DFT results

Within MACE-MPA-0 (machine-learned potential), Y2AgO4 in I4/mmm is found to have a G_H of 42.70 GPa, a VRH-averaged elastic modulus E of 116.7 GPa, a stiffness matrix element C11 of 320.2 GPa, a stiffness matrix element C12 of 147.6 GPa, a stiffness matrix element C13 of 49.62 GPa and a stiffness matrix element C33 of 228.5 GPa.
Within PBE, thortveitite-type In2Ge2O7 in C2/m (-0.8% [100] uniaxial strain) is found to have a m_h* (harmonic average over directions) of 1.290 m0, an E_strain of 0.362 meV/atom and a uniaxial stress (+ tensile, − compressive) of -0.959 GPa.
SrRu2ZrO6 in Fm-3m was studied in SevenNet-0 (machine-learned potential), where its lowest Γ-point phonon frequency excluding acoustic modes (imaginary reported as negative) equals -360.8 cm⁻¹.
Within PBE, TiMoSi4 in F222 is found to have a D(E) averaged from about 0.2 eV below to about 0.2 eV above E_F of 0.358 states/eV per atom.
Within PET-MAD-S 1.6 (machine-learned potential), W2Ta2Ge3Si5 in Pm is found to have a G_H of 142.3 GPa, a VRH-averaged elastic modulus E of 332.9 GPa, a VRH Poisson's ratio of 0.170, a polycrystalline longitudinal sound velocity of 5.860 km/s, a transverse acoustic velocity v_T in polycrystalline form of 3.697 km/s and a Debye temperature from elastic wave velocities of 497.2 K.
Within MACE-MPA-0 (machine-learned potential), Nb6InSn in Pm-3 is found to have a polycrystalline longitudinal sound velocity of 4.871 km/s, a transverse acoustic velocity v_T in polycrystalline form of 2.679 km/s and a Debye temperature from elastic wave velocities of 333.0 K.
Within WC, Mg2SeTe in R3m is found to have a G_H of 12.84 GPa, a VRH-averaged elastic modulus E of 34.90 GPa, a stiffness matrix element C11 of 62.99 GPa, a stiffness matrix element C12 of 33.09 GPa and a stiffness matrix element C13 of 28.65 GPa.
rock-salt ZnO was studied in PBE, where its volume equals 10 A^3/atom. Experimentally, ZnO (P63mc) has a volume of 11.90 Å³/atom (298 K, diffraction).
Within PBE, TiO2 in P3221 is found to have a volume of 20 A^3/atom. As measured, TiO2 (P42/mnm) has a volume of 10.41 Å³/atom (diffraction).
Within GW (G0W0@LDA), tetragonal perovskite PbTiO3 ((001) plane strained biaxially by +2.4%, remaining dimensions unchanged) is found to have a theoretical smallest direct gap of 3.672 eV.
Within PBE, Li2NiZrO4 in C2/m (-2.4% uniaxial strain along [010]) is found to have a lattice constant a of 10.07 Å, a unit cell dimension b of 3.064 Å, a cell length c of 5.215 Å, a ρ_calc of 4.761 g/cc, an average nearest-neighbor distance ⟨d_NN⟩ of 2.064 Å and a shortest center-to-vertex distance in the Ni coordination polyhedron of 2.114 Å.
Within PET-OMat-S (machine-learned potential), NaCu2 in Fd-3m (on the lattice of NaPt2) is found to have a polycrystalline longitudinal sound velocity of 3.415 km/s, a transverse acoustic velocity v_T in polycrystalline form of 1.997 km/s and a Debye temperature from elastic wave velocities of 250.9 K.
Within LDA, CdMg4O5 in I-4m2 (-0.8% biaxial strain parallel to (001)) (remark: doubtful) is found to have a m_h* (harmonic average over directions) of 1.370 m0.
Ti2SiGeN4O2 in P1 (+1% biaxial strain parallel to (001)) was studied in PBEsol (remark: doubtful), where its CBM effective mass equals 2.76 m0.
Within mBJ, CuBiO2 in P3m1 (at 16 GPa) is found to have a theoretical E_gap of 0.5 eV.
Within LDA, PtSSe in P21/m (remark: doubtful) is found to have a D(E) averaged from about 0.2 eV below to about 0.2 eV above E_F of 0.180 states/eV per atom.
α-Sn in Fd-3m (-1% biaxial strain parallel to (001)) was studied in LAK, where its volume equals 38 A^3/atom. Measurements on unstrained Sn (Fd-3m) find a volume of 34.19 Å³/atom (diffraction).
Hf3VO8 in Pmmm was studied in PET-OMat-S (machine-learned potential), where its volume equals 10 A^3/atom.
Within PBE+U, CaMnZnF6 in P-31c is found to have a magnetic moment of 0.6 μB/atom.
Within HSE03, a 2D form of InSbSeTe2 (in the BiSbSeTe2 lattice) is found to have a theoretical E_gap of 0.9 eV.
Al2PN in P-4m2 was studied in PET-OMAD-S (machine-learned potential), where its G_H equals 67.12 GPa, its VRH-averaged elastic modulus E equals 170.4 GPa, its stiffness matrix element C11 equals 233.5 GPa, its stiffness matrix element C12 equals 43.31 GPa, its stiffness matrix element C13 equals 94.48 GPa and its stiffness matrix element C33 equals 177.2 GPa.
Within MACE-MPA-0 (machine-learned potential), half-Heusler IrMnSb in F-43m (+1.2% [001] uniaxial strain) is found to have an E_strain of 0.862 meV/atom and a uniaxial stress (+ tensile, − compressive) of 1.199 GPa.
Within PBE, CrMnO4 in Cmmm is found to have a lattice constant a of 6.280 Å, a unit cell dimension b of 6.288 Å, a cell length c of 2.887 Å, a ρ_calc of 4.979 g/cc and an average nearest-neighbor distance ⟨d_NN⟩ of 1.895 Å.
trigonal LiNbO3 (+1.6% [11-20] uniaxial strain) was studied in GLLB-SC, where its theoretical smallest direct gap equals 5.960 eV. In the lab, unstrained LiNbO3 (R3c) shows a smallest direct gap of 4.12 eV (optical absorption).
Ga5AlP6 in C222 was studied in r²SCAN, where its static k value equals 11.
MnFeNi in Imm2 (-1.2% biaxial strain parallel to (001)) was studied in vdW-DF-cx (remark: doubtful), where its avg. Fermi velocity v_F equals 2.205 10⁵ m/s.
ZrTi2 in P6/mmm (+1.5% biaxial strain in the (0001) plane) was studied in PBE, where its lowest Γ-point phonon frequency excluding acoustic modes (imaginary reported as negative) equals 117.8 cm⁻¹.
Within PBEsol, Ni3AuCu2Sn2 in Pm (-1.2% biaxial strain parallel to (001)) is found to have a D(E) averaged from about 0.2 eV below to about 0.2 eV above E_F of 0.496 states/eV per atom, an E_strain of 2.363 meV/atom and a mean in-plane normal stress in the tension-positive convention of -1.928 GPa.
Within PBEsol, Yb2Ti2O7 in Fd-3m ((001) plane strained biaxially by +4.5%, remaining dimensions unchanged) (remark: 4f levels left out) is found to have an E_strain of 61.96 meV/atom and a mean in-plane normal stress in the tension-positive convention of 18.32 GPa.
Within MACE-MPA-0 (machine-learned potential), cubic HfO2 is found to have a volume of 11 A^3/atom. Experimentally, it has a volume of 11.15 Å³/atom (diffraction).
RbGaO2 in Fd-3m (at 5 GPa) was studied in LDA, where its volume equals 17 A^3/atom.
Within PET-OMat-S (machine-learned potential), Fe3TlTe3 in P63/m (+1% [0001] uniaxial strain) is found to have a volume of 24 A^3/atom. In the lab, unstrained Fe3TlTe3 (P63/m) shows a volume of 22.84 Å³/atom (diffraction).